First-principles data

* Hg<sub>2</sub>STe (P3m1), in the unit cell of Cd<sub>2</sub>STe: GGA-PBE (remark: without LO-TO splitting) maximum zone-center phonon frequency (no LO-TO splitting) 227 1/cm
* 2H-gallium monophosphide, +1.5% strain along [1-100], no Poisson relaxation: GGA-PBEsol (remark: without LO-TO splitting) maximum zone-center phonon frequency (no LO-TO splitting) 362 1/cm [measured: unstrained GaP (zinc blende, F-43m): highest zone-centre phonon 367 cm⁻¹ (Raman spectroscopy)]